r2SCAN run on RbNbO₃ (P4mm) finished: volume = 16 Å³ per atom; vs experiment: RbNbO3 (P-1): volume 17.27 Å³/atom (diffraction)